Computed values

compound & space group & case & functional & remark & result & measured \\
\hline
CaAg6Pb2 & P4/mmm & - & WC & - & volume 21.9 Å³ per atom & - \\
ordered Mg$_{0.125}$Zn$_{0.875}$O & Cm & - & PBE0@PBE & - & calculated band gap 3.59 eV & - \\
Zn$_2$SrK$_2$Se$_3$S & P1 & - & PBEsol & doubtful: it relaxed to a cell whose proportions differ from the given one's by over 8% & calculated band gap 1.55 eV & - \\
Pd$_2$WTiSi$_2$ & P2$_1$/m & - & r2SCAN & - & volume 14.6 Å³ per atom & - \\
BiMgKI$_6$ & P312 & +1.5% isotropic strain within the (0001) plane & TASK & - & electron effective mass 1.41 electron masses & - \\
Cu$_3$Ag$_4$Co & P3m1 & (10-10) biaxial strain, ε$_∥$ = +1.5%, ε$_⊥$ = 0 & MACE-MPA-0 (machine-learned potential) & - & energy relative to the unstrained cell 4.577 meV/atom; mean in-plane stress, positive in tension 3.100 GPa & - \\
TlSrBa$_2$O & P4/mmm & - & MS-PBEl & - & density of states within about 0.2 eV of the Fermi level 0.738 states/eV per atom & - \\
cadmium monoxide (CdO) & P3$_2$21 & lattice fixed to that of HgO & HSE06 & doubtful: a control may not isolate what it is meant to, or may not be quite as described & calculated band gap 0.32 eV & unstrained CdO (Fm-3m): optical gap 2.5 eV \\
ordered Cd$_{0.2}$Hg$_{0.2}$Zn$_{0.6}$Se & R3m & - & MACE-MPA-0 (machine-learned potential) & without LO-TO splitting & highest zone-center phonon 219 cm⁻¹ & - \\
CsAgC2 & P42/mmc & - & LDA & doubtful: it relaxed to a cell whose proportions differ from the given one's by over 8% & formation energy 0.48 eV per atom & - \\
Al$_7$Ni$_2$Nb$_2$Ta & Cm & under an applied pressure of 8 GPa & HSE06 & - & calculated band gap 0.00 eV & - \\
LaSiO & R-3m & - & HSE06 & - & onset of strong absorption (10 per μm) 1.835 eV; reflectance at 589 nm 33.14 %; refractive index at 589 nm 3.628; extinction coefficient at 589 nm 0.536; refractive index at 193 nm 1.893; extinction coefficient at 193 nm 1.588 & - \\
ReTa$_4$ & I4/m & under an applied pressure of 15 GPa & PBEsol & - & calculated band gap 0.00 eV & - \\
Co$_2$Ni & Fd-3m & - & PBEsol & - & formation energy 0.25 eV per atom & - \\
In5Te6 & C2/m & - & PBEsol & without LO-TO splitting & highest zone-center phonon 139 cm⁻¹ & - \\
Mg$_3$SiO & Imma & - & LDA & - & density of states within about 0.2 eV of the Fermi level 0.086 states/eV per atom & - \\
Cd$_2$Mg$_2$CsAs$_3$ & P-4m2 & - & WC & - & electron effective mass 0.09 electron masses & - \\
GaCoRhTi & I-4m2 & - & HSE06 & - & calculated band gap 0.00 eV & - \\
Pt$_3$SnHfSe$_{10}$ & P3m1 & - & rVV10 & - & formation energy -0.52 eV per atom & - \\
Cu$_3$AgCo & R3m & - & EAM (force field) & - & lowest optical phonon at the zone centre (negative if imaginary) 42.90 cm⁻¹ & - \\
ordered Ag$_2$GeS$_2$Te$_{0.5}$Se$_{0.5}$ & Cm & (001) biaxial strain, ε$_∥$ = +2%, ε$_⊥$ = 0 & GW (G0W0@r2SCAN) & - & calculated smallest direct gap 1.251 eV & - \\
cadmium orthogermanate (Cd$_2$GeO$_4$) & I-42d & - & PBEsol & - & electron effective mass 0.22 electron masses & Cd2GeO4 (amorphous): electron mass 0.33 m_e \\
CoInAl2 & Cmcm & - & r2SCAN-L & - & density of states within about 0.2 eV of the Fermi level 0.410 states/eV per atom & - \\
TiTaCo4Pt2 & Pmm2 & - & EAM (force field) & - & bulk modulus 201 GPa & - \\
Hf4Fe3Rh & Pmmm & - & PBEsol+SOC & - & density of states within about 0.2 eV of the Fermi level 0.657 states/eV per atom; largest spin moment on one atom 0.481 μB; largest orbital moment on one atom, in size 0.010 μB & - \\
Li$_4$HF$_3$ & Pm-3m & -1.5% [111] uniaxial strain & PBEsol & - & volume 8.0 Å³ per atom & - \\
YAu4Mg2 & I4/mmm & - & PBEsol & - & formation energy -0.70 eV per atom & - \\
SnPt$_2$Y & P6$_3$/mmc & - & rMS-RPBEl & - & formation energy -1.06 eV per atom & - \\
C$_4$H$_{12}$Br$_6$O$_4$Ta$_2$ & P-1 & under an applied pressure of 1.5 GPa & r2SCAN+D3(BJ)-ATM+SOC & - & volume 13.5 Å³ per atom & C4H12Br6O4Ta2 (P-1) at ambient pressure: volume 14.38 Å³/atom (100 K, diffraction) \\
carbon dioxide-III & Cmce & - & LDA & doubtful: it includes the strain energy of another functional's geometry & formation energy -1.41 eV per atom & - \\
Li$_3$Ag$_5$ & P4/mmm & -1% isotropic strain within the (110) plane & HSE06 & - & density of states within about 0.2 eV of the Fermi level 0.279 states/eV per atom & - \\
AgSb & Cmcm & - & PBEsol & - & density of states within about 0.2 eV of the Fermi level 0.451 states/eV per atom; mean Fermi velocity 9.517 10⁵ m/s & - \\